According to r2SCAN+U, Cu2NiSiO5(100) surface in C2/m has a surface formation energy of 0.98 J m-2. At the r2SCAN+D4 level, Ta2NbS6 in P-31m shows an average volume per atom of 19.8 Å^3/atom. At the the study of adsorption in HSE06+D4 (starting from r2SCAN's structures) level, HgO2(11-1) surface in C2/m shows an adsorption energy of hydrogen from HSE06 with the D4 dispersion correction of -1.93 eV. At the r²SCAN level, Co2GaGe2 in P-3m1 shows an average volume per atom of 13.4 Å^3/atom. At the r²SCAN level, S-MgCuAl2 shows a ρ_calc of 3.63 g/cm^3, an energy above the convex hull of competing phases of -27 meV/atom, a cohesive energy Ec of 3.39 eV per atom and a DOS(EF) of 0.27 per eV per atom. According to r2SCAN+rVV10, AgCuIn2Sn2S8(110) surface in Imm2 has a surface formation energy of 0.54 J m-2. According to HSE06+D3, MgIn2Se2S2 in R-3m has a net magnetic moment μ of 0.00 μB per atom. At the HSE06 level, YAgTe2 in R-3m shows a calculated band gap Eg of 1.52 eV. According to r2SCAN+D4, the (0001) surface of Au2Sb3 in P63/mmc has a vacuum work function of 4.43 eV. At the r²SCAN level, the (111) surface of La2Y3Pt4 in P21/c shows a surface formation energy of 1.11 J m-2. According to HSE06, Mg3MoO6 in R3 has a calculated lowest direct bandgap of 4.16 eV, a calculated Eg^SOC of 3.97 eV, a ρ_calc of 4.21 g/cm^3 and an energy above the convex hull of competing phases of 64 meV/atom. According to r²SCAN, Sr3PbMgO6 in R-3c (no spin) has a ρ_calc of 6.28 g/cm^3 and a cohesive energy Ec of 4.95 eV per atom. At the r²SCAN level, Na8Sr in I4/mmm shows a ρ_calc of 1.25 g/cm^3, an energy above the convex hull of competing phases of 23 meV/atom, a cohesive energy Ec of 1.14 eV per atom and a DOS(EF) of 0.56 per eV per atom. According to r2SCAN+rVV10, HgBeTe2(110) surface in I-42d has an electron affinity (semilocal DFT) of 3.79 eV and a semilocal ionization energy of 5.25 eV. At the r²SCAN level, B2 ZrCo in Pm-3m shows an average volume per atom of 16.5 Å^3/atom. Experiment gives it a volume of 16.29 Å³/atom (diffraction). According to r2SCAN+rVV10, against HSE06's band edges, Au on the In site (Au_In) in AgHg2InS4 in Cm has a defect PL peak position of 0.23 eV and a classical capture barrier of 0.05 eV. According to r2SCANh, Ag12GaAl11Se12S12 in P1 has an average volume per atom of 22.8 Å^3/atom. At the r²SCAN level, interstitial Se in Sc4HfN5 in Immm (remark: with one N atom pushed out of its site) shows a volume change on inserting one Se atom of 27.4 Å^3. At the r²SCAN level, an interstitial S atom (S_i) in ZrNi2Si2 in I4/mmm shows an interstitial sulfur binding energy of -3.02 eV, a volume change on inserting one S atom of 19.4 Å^3 and a change in total magnetic moment of the cell on adding one S atom of 0.00 μ_B. According to r²SCAN, BeGeSb2(211) surface in I-42d has a surface formation energy of 0.73 J m-2. At the r2SCAN+rVV10 level, V5As3 in Pnma shows an elongation of the crystal's equilibrium form of 1.04, a flatness of the equilibrium crystal shape of 1.03, a surface area fraction of the dominant form on the equilibrium crystal shape of 27 %, a surface energy weighted by Wulff facet area fractions of 1.667 J m-2, a 5 nm particle formation energy of -0.373 eV per atom and a sphericity of the Wulff shape of 0.95. At the r2SCAN+rVV10 level, W11MoO36 in Pmmm shows a formation energy from the elements of -2.25 eV per atom. At the r²SCAN level, ordered Zr0.5Ti0.5Mn2 in C2/m shows an elongation of the crystal's equilibrium form of 1.14, a flatness of the equilibrium crystal shape of 1.02, a surface area fraction of the dominant form on the equilibrium crystal shape of 19 %, a surface energy weighted by Wulff facet area fractions of 2.06 J m-2, a 5 nm particle formation energy of 0.108 eV per atom and a sphericity of the Wulff shape of 0.95. At the an estimate of Ce³⁺'s light (PBEsol ΔSCF and a learned potential's force constants) level, monoclinic Sr2SiO4 shows a predicted Stokes shift ΔS of the Ce³⁺ activator of 0.59 eV and an estimated PL linewidth of each Ce(III) doublet component at T = 300 K of 300 meV.